CoNiSi4 (R-3m), +1.5% uniaxial strain along [11-20], other dimensions held by DFT (r2SCAN) => electronic DOS g(EF) 0.186 states/eV per atom
L11 NiCu (R-3m), -2.4% uniaxial strain along [1-100] by DFT (LDA) => length of lattice vector a 2.405 Å, cell length c 12.10 Å, volumetric mass density 9.871 g/cm3, average nearest-neighbor distance 2.405 Å, smallest first-neighbour distance of copper 2.405 Å, longest Cu bond length in the first coordination shell 2.472 Å
rhombohedral La2ScFeO6 (R-3) by DFT (PBEsol) => formation energy -3.03 eV atom⁻¹
rhombohedral Bi2TeO6 (R-3) by DFT (PBEsol) => formation energy -1.19 eV atom⁻¹
VZr2CN2 (P3m1) by DFT (PBE) => density of states N(E) averaged over approximately EF ± 0.2 eV 0.420 states/eV per atom, ħω_p (directional average) 4.157 eV, ωp (basal plane) 4.378 eV, intraband plasma frequency ωp (E ∥ c) 3.673 eV, (ρλ)_avg over directions 12.66 10⁻¹⁶ Ω m², in-plane ρλ product 11.04 10⁻¹⁶ Ω m²
wurtzite GaAs (P63mc) by AM05 (remark: without LO-TO splitting) => highest phonon wavenumber at q = 0 (without LO–TO splitting) 267 cm-1 [lab value: GaAs (P63mc): highest zone-centre phonon 267 cm⁻¹ (nanostructure, Raman scattering at room temperature)]
hexagonal ordered Rb3P0.5As0.5 (P-6m2) by DFT (LDA) (remark: doubtful: it includes the strain energy of another functional's geometry) => formation energy -0.25 eV atom⁻¹
hexagonal NbSiC2 (P63mc) by DFT (PBE) => density of states N(E) averaged over approximately EF ± 0.2 eV 0.425 states/eV per atom
monoclinic KAgH2O2 (Pm) by DFT (PBE) (remark: doubtful: it includes the strain energy of another functional's geometry) => formation energy -0.86 eV atom⁻¹
trigonal Sr2GeMnO6 (P-3m1), at 3 GPa by DFT (PBEsol) (remark: not the ground state) => length of lattice vector a 5.376 Å, cell length c 4.791 Å, volumetric mass density 5.521 g/cm3, average nearest-neighbor distance 2.051 Å, smallest first-neighbour distance of manganese 1.890 Å, longest Mn bond length in the first coordination shell 1.890 Å
trigonal ordered Hg0.25Zn0.75S (P3m1), +2% biaxial strain in the (10-10) plane by DFT (PBEsol) => volume 21.1 A^3/atom
antifluorite magnesium germanide (Fm-3m) by PBE+D3(BJ) (remark: without LO-TO splitting) => highest phonon wavenumber at q = 0 (without LO–TO splitting) 262 cm-1
WMoO6 (Imma), at 6 GPa by DFT (PBEsol) => volume 13.4 A^3/atom
TiCrN2 (R-3m), at 3 GPa by DFT (PBEsol) => volume change -1.000 %
Li3Mn2Ni5O12 (C2) by DFT (r2SCAN) => total magnetic moment per atom 0.59 Bohr magnetons per atom
tetragonal PtNi2 (I4/mmm), +1.6% uniaxial strain along [110] by DFT (PBEsol) => density of states N(E) averaged over approximately EF ± 0.2 eV 1.644 states/eV per atom, mean magnitude of the group velocity on the Fermi surface 2.752 10⁵ m/s, spin polarisation in the vicinity of the Fermi level -69.13 %, max. atomic spin moment ms 0.733 μB
monoclinic ordered AlP0.625As0.375 (Pm) by PBE0@PBE => calculated band-gap energy 3.04 eV
perovskite potassium magnesium fluoride, +1.5% uniaxial strain along [110] by GW (G0W0 from PBE) => calculated band-gap energy 11.29 eV
hexagonal MoRu (P-6m2) by DFT (PBEsol) => volume 14.3 A^3/atom
orthorhombic Ba3HfSn2O9 (Cmmm) by DFT (r2SCAN) => volume 14.2 A^3/atom
trigonal Se (P3121), +3% biaxial strain in the (0001) plane by r2SCAN+D3(BJ) => hole eff. mass (directional harmonic avg.) 0.452 mₑ, E(ε) − E(0) 2.724 meV per atom, average in-plane stress (tensile positive) 0.507 GPa [lab value: unstrained Se (trigonal, P3121): hole mass 1.4 m_e (density-of-states)]
trigonal MnHgSSe (P3m1), at 0.5 GPa by DFT (PBE) => total magnetic moment per atom 1.24 Bohr magnetons per atom
rock-salt ScN (Fm-3m) by hybrid DFT (HSE06) => calculated lowest direct bandgap 2.029 eV [lab value: smallest direct gap 2.1 eV (rock-salt)]
perovskite rubidium manganese fluoride (Pm-3m) by DFT (PBEsol) => max. atomic spin moment ms 4.102 μB